With revPBE, we obtain for Pt a volume of 15.8 Å3/atom. When it is measured, the volume is 15.08 Å³/atom (diffraction).

With r2SCAN, we obtain for Cr$_{3}$AlN (Pm$\bar{3}$m, No. 221) a volume of 11.0 Å3/atom.

With PBE, we obtain for Cd4SSeTe2 (No. 156) (under biaxial strain of -0.75% in the (0001) plane) a volume of 31.4 Å3/atom.

Calculations on 2H-NbS$_{2}$ (P = 6 GPa) with PBE+D3(BJ) yield a unit-cell parameter a of 3.245 Å, a lattice constant c of 11.30 Å, a theoretical density of 5.063 g/cm3, a ⟨d$_{NN}$⟩ of 2.441 Å, a shortest S nearest-neighbour distance of 2.441 Å and a longest S–neighbour distance in the first coordination sphere of 2.441 Å. In experiments on NbS2 (P63/mmc) at ambient pressure, a = 3.33, c = 11.95 Å (X-ray diffraction). In experiments on NbS2 (hexagonal, P63/mmc) at ambient pressure, the density is 4.41 g/cm³.

With r2SCAN, we obtain for ZrTi$_{2}$N$_{3}$ (P$\bar{3}$m1, No. 164) (17% unlike-species pairs, P3m1 ordering) a mean density of states in a window of roughly ±0.4 eV centred on E$_{F}$ of 0.356 states/eV per atom.

Calculations on WSbI (P-6m2) with rev-vdW-DF2 yield a volume of 24.2 Å3/atom.

With PBE, we obtain for ordered Sn$_{0.5}$Si$_{0.5}$C (P6$_{3}$mc, No. 186) (-2.4% equibiaxial strain in (0001), other strain components zero) a ⟨d$_{NN}$⟩ of 1.940 Å, a shortest Si nearest-neighbour distance of 1.852 Å and a longest Si–neighbour distance in the first coordination sphere of 1.971 Å.

With GFN1-xTB (tight binding), we obtain for 4H-Ge (strained +1.12% in shear between [1$\bar{1}$00] and [0001]) a calculated band gap E$_{g}$ of 0.00 eV.

With r²SCAN+rVV10, we obtain for Sc2InGaO6 (R3) (+1.5% biaxial strain in the (0001) plane) (remark: doubtful) a directionally averaged hole effective mass (harmonic mean) of 2.418 m_e.

Calculations on BaCaAs (I4/mmm, No. 139) with PBE yield a lattice constant c of 16.93 Å, a theoretical density of 4.229 g/cm3 and a ⟨d$_{NN}$⟩ of 3.065 Å.

With PBEsol, we obtain for Fe$_{5}$Pt$_{2}$Ni$_{4}$Ag (Pmm2, No. 25) a unit-cell parameter a of 3.672 Å, a lattice constant b of 3.687 Å, a lattice constant c of 10.75 Å, a theoretical density of 11.55 g/cm3, a ⟨d$_{NN}$⟩ of 2.549 Å and a shortest Ni nearest-neighbour distance of 2.537 Å.

Calculations on a two-dimensional crystal of BN (under an in-plane biaxial strain of +2.25%) with MS2 yield a CBM depth below vacuum of 1.00 eV.

Calculations on a two-dimensional crystal of ordered W$_{0.5}$Mo$_{0.5}$S$_{2}$ with SCAN yield a CBM depth below vacuum of 4.26 eV.

With PET-OMAD-S (machine-learned potential), we obtain for ordered Zr$_{0.5}$Hf$_{0.5}$Si (Pmmn, No. 59) (remark: without LO-TO splitting) a top zone-centre optical mode of 358 cm^-1.

Calculations on YMo$_{4}$N$_{5}$ (P4/mmm, No. 123) (-3% uniaxial strain parallel to [001]) with PET-OMAD-S (machine-learned potential) yield an E$_{strain}$ of 7.621 meV atom⁻¹ and a uniaxial stress (+ tensile, − compressive) of -4.570 GPa.

With r2SCAN, we obtain for In$_{6}$As$_{5}$Sb (Pm, No. 6) (remark: doubtful: the k-mesh, or the interpolation on it, may be too coarse) a ⟨d$_{NN}$⟩ of 2.656 Å, a shortest In nearest-neighbour distance of 2.626 Å and a longest In–neighbour distance in the first coordination sphere of 2.806 Å.

With PET-OMAD-S (machine-learned potential), we obtain for SnGe$_{4}$SiN$_{8}$ (R3m, No. 160) a volume of 10.2 Å3/atom.

With r2SCAN, we obtain for MgZn$_{2}$Te$_{3}$ (Cm, No. 8) (uniaxial strain ∥ [100]: +3%, transverse dimensions constant) an E$_{strain}$ of 6.273 meV atom⁻¹ and a uniaxial stress (+ tensile, − compressive) of 2.159 GPa.

Calculations on AlBN2 (Cm) (+4.5% uniaxial strain along [010]) with PBE yield a calculated smallest direct gap of 3.174 eV.

Calculations on H$_{2}$MnFeO$_{4}$ (Pmc2$_{1}$, No. 26) with r2SCAN yield a net magnetic moment μ of 0.12 μB per atom.

Calculations on Bi$_{2}$CuSn (Pm, No. 6) with PET-MAD-S 1.6 (machine-learned potential) yield a volume of 26.2 Å3/atom.

Calculations on In$_{2}$YAlN$_{4}$ (P3m1, No. 156) (+0.75% biaxial strain parallel to (0001)) with PBE yield an E$_{strain}$ of 0.999 meV atom⁻¹ and an average in-plane stress (tensile positive) of 1.546 GPa.

With r2SCAN, we obtain for PbCdSeTe (R3m) (-3% uniaxial strain along [11-20]) a unit-cell parameter a of 4.327 Å, a lattice constant c of 21.45 Å, a theoretical density of 7.693 g/cm3, a ⟨d$_{NN}$⟩ of 2.954 Å, a shortest Pb nearest-neighbour distance of 3.095 Å and a longest Pb–neighbour distance in the first coordination sphere of 3.204 Å.

Calculations on GdRuGeSi (Immm, No. 71) with PBE+U yield a unit-cell parameter a of 4.088 Å, a lattice constant b of 9.098 Å and a lattice constant c of 16.21 Å.

Calculations on ZnVAsO$_{6}$ (Cm, No. 8) with r2SCAN yield a ⟨d⟩ from the Zn site to its 6 NNs of 2.170 Å.

With PBE, we obtain for Sn2SSe (R-3m) a theoretical density of 5.480 g/cm3, a ⟨d$_{NN}$⟩ of 2.958 Å, a unit-cell parameter a of 4.212 Å, a lattice constant c of 20.62 Å and a ⟨d⟩ from the Sn site to its 6 NNs of 2.978 Å.

Calculations on rhombohedral LaAlO3 (R-3c) (+2% biaxial strain in the (0001) plane) with PBE+D3 yield a calculated band gap E$_{g}$ of 4.01 eV. Measurements on unstrained LaAlO3 (R-3c) find a band gap of 5.6 eV (single crystal, optical measurement).

Calculations on BiTaSe4 (I41/amd) with PET-MAD-S 1.6 (machine-learned potential) yield a total energy with respect to the Cmmm structure of -20.45 meV atom⁻¹.

With r²SCAN+D4, we obtain for LiF (-0.8% uniaxial strain parallel to [001]) an E$_{strain}$ of 0.346 meV atom⁻¹ and a uniaxial stress (+ tensile, − compressive) of -1.081 GPa.

With MACE-MPA-0 (machine-learned potential), we obtain for Pb$_{4}$Sn$_{3}$Te$_{7}$ (C2/m, No. 12) (+1% uniaxial strain parallel to [100]) a volume of 34.5 Å3/atom.

Calculations on LuBi2N3 (Immm) with MACE-MPA-0 (machine-learned potential) yield a formation energy of -0.13 eV atom⁻¹.

Calculations on Fe$_{2}$Co$_{4}$InAl (R$\bar{3}$m, No. 166) (+1.2% biaxial strain parallel to (0001)) with r²SCAN+rVV10 yield a largest local magnetic moment (spin contribution) of 2.962 μB.